| Compound | Symmetry | System | lab value | Theory | Work function φ [eV] |
|---|---|---|---|---|---|
| La4PdAu3 | Pmm2 | (001)-oriented surface, La-terminated, with Au and Pd beneath | - | DFT (r2SCAN) | 2.69 |
| La3BiAsO | P21/m | (100)-oriented surface, La-terminated, with As beneath | - | r2SCAN+rVV10 | 2.54 |
| Hf3TiSi4 | Pm | (100)-oriented surface, HfSi-terminated, with HfSi and Hf beneath | - | DFT (r2SCAN) | 3.73 |
| La6Bi2Sb3Se | C2/m | (11-2)-oriented surface, La6Bi2Sb3Se-terminated, with La6Bi2Sb3Se beneath | - | r2SCAN+rVV10 | 3.43 |
| Y2Ir3Al | R-3m | (01-12)-oriented surface, Y-terminated, with 2 Ir beneath | - | DFT (r2SCAN) | 3.05 |
| LaCu7O12 | Im-3 | (100)-oriented surface, terminated by half a layer of O, with LaCu3O4 beneath | - | DFT (r2SCAN) | 5.77 |
| CaMn4Al8 | I4/mmm | (110)-oriented surface, terminated by 2 Al, with 2 Al and 2 Mn beneath | - | DFT (r2SCAN) | 4.15 |
| AgInSbS4 | Imma | (011)-oriented surface, Ag-terminated, with 4 S beneath | - | DFT (r2SCAN) | 5.84 |
| NbFeAs | Pnma | (101)-oriented surface, NbAs-terminated, with Nb beneath | - | DFT (r2SCAN) | 4.10 |
| MnFeB2 | P21/m | (001) surface, ending in Fe over B | - | DFT (r2SCAN) | 3.80 |
| YScAl4 | F-43m | (111)-oriented surface, terminated by 3 Al, with Sc beneath | - | DFT (r2SCAN) | 4.40 |
| TiPo | P63/mmc | (0001)-oriented surface, terminated by half a layer of Po, with Ti beneath | - | DFT (r2SCAN) | 4.44 |
| Ga-1212 (Sr2PrCu2GaO7) | - | (310)-oriented surface, Cu-terminated, with Ga beneath | - | DFT (r2SCAN) | 3.66 |
| Sn3Te4 | R-3m | (01-12)-oriented surface, terminated by 2 Te, with Sn beneath | - | r2SCAN+rVV10 | 4.82 |
| Y6AsO12 | R-3 | (10-11)-oriented surface, O-terminated, with Y beneath | - | DFT (r2SCAN) | 5.04 |
| Ca4AuSn3 | P4/mmm | (100)-oriented surface, terminated by AuSn (out of AuSn3), with 3 Ca (out of 4 Ca) and AuSn3 beneath | - | DFT (r2SCAN) | 3.86 |
| Nb2Al | P42/mnm | (110)-oriented surface, Nb6Al2-terminated, with 2 Al beneath | - | DFT (r2SCAN) | 4.07 |
| Sc4O | Cmce | (110)-oriented surface, O-terminated, with 2 Sc beneath | - | DFT (r2SCAN) | 3.39 |
| Sr2Zn4InGe3 | P-4m2 | (100)-oriented surface, SrZn2InGe-terminated, with SrZn2Ge2 beneath | - | DFT (r2SCAN) | 3.83 |
| Sr2Rh4GaSb3 | P-4m2 | (100)-oriented surface, SrRh2GaSb-terminated, with SrRh2Sb2 beneath | - | DFT (r2SCAN) | 3.71 |
| Ti3O | P-31c | (10-10)-oriented surface, Ti4O-terminated, with Ti4O2 beneath | - | DFT (r2SCAN) | 3.16 |
| G-phase Zr6Co7Al16 | - | (100)-oriented surface, terminated by 4 Al, with Zr beneath | - | DFT (r2SCAN) | 4.24 |
| pyrite-type RhSe2 | Pa-3 | (111)-oriented surface, terminated by 3 Se, with Se beneath | - | DFT (r2SCAN) | 5.62 |
| La2Rh2Ga | Cmce | (001)-oriented surface, La-terminated, with 2 Rh beneath | - | DFT (r2SCAN) | 2.38 |
| TiPtSi | Pnma | (001) surface, ending in Pt over Si | - | DFT (r2SCAN) | 4.49 |
| NdRhSi2 | Cmcm | (110)-oriented surface, Nd-terminated, with Si beneath | - | DFT (r2SCAN) | 3.12 |
| AgCu2SbTe4 | I-42m | (101) surface, ending in Te over Cu, Te and Sb | - | r2SCAN+rVV10 | 5.15 |
| Nb4CuSi | P4/mcc | (110) surface, ending in 2 Nb over Nb | - | DFT (r2SCAN) | 4.01 |
| 6H-perovskite Ba3NiIr2O9 | - | (10-11)-oriented surface, BaO-terminated, with Ni beneath | - | DFT (r2SCAN) | 3.15 |
| Y2Ni2Ga | Immm | (001)-oriented surface, Y-terminated, with Ni2Ga beneath | - | DFT (r2SCAN) | 2.40 |
| BaFe2As2 | I4/mmm | (101)-oriented surface, terminated by half a layer of Ba, with Fe beneath | BaFe2As2 (122-type iron arsenide, I4/mmm): work function = 1.8 eV ((001) face, photoemission spectroscopy) | DFT (r2SCAN) | 2.56 |
| FeIr3 | Pm-3m | (100)-oriented surface, FeIr-terminated, with 2 Ir beneath | - | DFT (r2SCAN) | 5.10 |